Simulation summary

Compound, Space group, System, observed, Functional, V/N [Å3/atom]
Y2Ga3, Cmcm, -, -, r²SCAN, 22.1
Ag5BiO4, P21/c, -, volume 16.38 Å³/atom (diffraction), r²SCAN, 16.5
CaPr2Cu4P4, C2/m, -, -, r²SCAN, 18.8
Na3TlFe2O6, C2/m, -, -, r2SCAN+U, 11.6
Ag2GaCrO4, P2/m, -, -, r2SCAN+U, 12.0
ScB3O6, C2, -, -, HSE06, 11.6
Ca3IrO6, P21/c, -, -, r²SCAN, 12.8
Cr2O(PO4), Pnma, -, -, r2SCAN+U, 10.9
Sc2TiO5, Cmc21, -, -, HSE06, 12.4
Ta2W, I4/mmm, -, -, r²SCAN, 17.2
Chevrel phase CaMo6Se8, -, -, -, r2SCAN+rVV10, 20.7
strontium azide (Sr(N3)2), Fddd, -, -, r2SCAN+rVV10, 14.6
La2SnS5, Pbam, -, -, r2SCAN+rVV10, 22.5
MgHgSn2As4, I-4, -, -, r2SCAN+rVV10, 27.7
YAlC, P4/nmm, no spin, -, rev-vdW-DF2, 16.7
Sc4GeSe3, C2/m, -, -, r²SCAN, 20.6
PdPtTe3, R-3m, -, -, r2SCAN+rVV10, 23.8
Ca2Pd2Cu, Immm, -, -, r²SCAN, 20.5
InGaO2, R-3m, -, -, r²SCAN, 12.6
PdGe2, Pnnm, -, -, r²SCAN, 17.6
Ga2Si3O8, P-1, NM calculation, -, r²SCAN, 14.3
MnFe2Ga3, C2/m, -, -, r²SCAN, 13.2
Y3Se4, C2/m, -, -, r2SCAN+rVV10, 26.6
Sc2PS, R-3m, -, -, r²SCAN, 18.3
Ni2InNbO6, R3, -, -, r2SCAN+U, 11.1
La4Ga6O15, Ima2, -, "volume 13.54 Å³/atom (293 K, diffraction)", GGA-PBEsol, 13.4
thorium digermanide (ThGe2), Cmcm, NM calculation, -, r²SCAN, 23.6
CaGa4, I4/mmm, -, -, r²SCAN, 19.8
As3Se2, R-3m, -, -, optB86b-vdW, 21.3
CsLiZnSe2, I-4m2, -, -, r²SCAN, 26.1
Ba3Y4O9, R3, -, -, r²SCAN, 17.0
alpha-AlF3, R-3c, -, volume 10.92 Å³/atom (diffraction), r²SCAN, 10.8